Crystal & Space group & Case & Method & Remark & Result & experiment \\
\hline
RuCoCuAl & P4mm, No. 99 & - & r²SCAN & - & density of states N(E) averaged over approximately E$_{F}$ ± 0.2 eV 0.728 states/eV per atom; mean Fermi speed 3.255 10⁵ m/s; spin polarisation of the electronic states near the Fermi level -63.54 %; G$_{H}$ 81.90 GPa; E$_{VRH}$ 215.6 GPa; elastic modulus C$_{11}$ 238.4 GPa & - \\
Br & Cmce, No. 64 & - & PBEsol+D3(BJ) & - & mean atomic volume 28 A^3/atom & volume 33.99 Å³/atom (250 K, diffraction) \\
BiMoN3 & Ama2 & - & PBEsol & doubtful: two programs disagree under PBEsol & n(589 nm) 4.183 & - \\
CdZnHfSe$_{4}$ & I$\bar{4}$, No. 82 & - & PBEsol & - & reciprocal of the direction-averaged inverse hole effective mass 0.777 m₀ & - \\
RuCu$_{4}$Au$_{4}$ & I4/mmm, No. 139 & - & r²SCAN & - & mean atomic volume 15 A^3/atom & - \\
ScInTe$_{3}$ & Cmc2$_{1}$, No. 36 & - & rev-vdW-DF2 & - & reciprocal of the direction-averaged inverse hole effective mass 0.377 m₀ & - \\
Sr2MgHgAs4 & I-4m2 & - & PBEsol & - & density of states N(E) averaged over approximately E$_{F}$ ± 0.2 eV 0.166 states/eV per atom & - \\
Pd$_{3}$InSn$_{2}$ & P6/mmm, No. 191 & P6/mmm order with 60% unlike pairs & r²SCAN & - & density of states N(E) averaged over approximately E$_{F}$ ± 0.4 eV 0.327 states/eV per atom & - \\
ErPdAs & F-43m & - & PET-OMat-S (machine-learned potential) & - & lowest optical phonon frequency at Γ (imaginary shown as negative) 140.9 cm⁻¹ & - \\
CaRu2S5O & Cm & - & PBEsol & - & density of states N(E) averaged over approximately E$_{F}$ ± 0.2 eV 0.369 states/eV per atom & - \\
tetragonal YNbO4 & I41/a & at 2 GPa & SevenNet-l3i5 (machine-learned potential) & - & mean atomic volume 13 A^3/atom & YNbO4 (C2/c) at ambient pressure: volume 12.36 Å³/atom (diffraction) \\
Hf$_{6}$Zn$_{4}$CdSi & Cmmm, No. 65 & - & LDA & doubtful: it includes the strain energy of another functional's geometry & enthalpy of formation -0.2 eV atom⁻¹ & - \\
SrPd$_{2}$In & P6$_{3}$/mmc, No. 194 & - & SevenNet-l3i5 (machine-learned potential) & - & elastic modulus C$_{44}$ 15.27 GPa; ν$_{VRH}$ 0.324; v$_{L}$ (polycrystal) 3.264 km s⁻¹; S-wave velocity of the polycrystalline material 1.667 km s⁻¹; Θ$_{D}$ (elastic) 192.2 K & - \\
Pb$_{4}$STe$_{3}$ & R$\bar{3}$m, No. 166 & +1.5% biaxial strain in the (0001) plane & PET-MAD-S 1.6 (machine-learned potential) & - & strain energy per atom 2.458 meV/atom; avg. in-plane stress (+ = tension) 0.775 GPa & - \\
Hf$_{3}$S & P6$_{3}$22, No. 182 & - & SevenNet-0 (machine-learned potential) & doubtful: it relaxed to a cell whose proportions differ from the given one's by over 8%; without LO-TO splitting & highest Γ-point phonon frequency 297 cm⁻¹ & - \\
orthorhombic AgCNS & - & -2% uniaxial strain along [001] & PBEsol & - & average electron effective mass 0.65 m₀ & - \\
LaHgGa2Al4 & P4/mmm & - & vdW-DF-C09 & - & mean atomic volume 20 A^3/atom & - \\
CdPbO3 & R-3 & - & B1WC & - & calculated minimum direct band gap 1.090 eV & - \\
NaYCo4O8 & F-43m & -1% biaxial strain in the (001) plane & PBEsol & doubtful & average electron effective mass 0.99 m₀ & - \\
AuCl3 & P21/c & at 4 GPa & PBE0@PBE & - & calculated VBM–CBM gap 3.0 eV & - \\
C$_{3}$H$_{3}$BrN$_{2}$O$_{3}$ & P2$_{1}$/m, No. 11 & - & SCAN+rVV10 & - & mean atomic volume 11 A^3/atom & - \\
Pt2In & P63/mmc & at 10 GPa & HSE06 & - & calculated VBM–CBM gap 0.0 eV & - \\
GaBr$_{2}$ & C2/m, No. 12 & - & LDA (VWN) & - & average electron effective mass 0.35 m₀ & - \\
EuFCl & P4/nmm, No. 129 & +1% uniaxial strain along [001] & r²SCANh & - & largest local spin magnetic moment μ$_{spin}$ 6.624 μB & - \\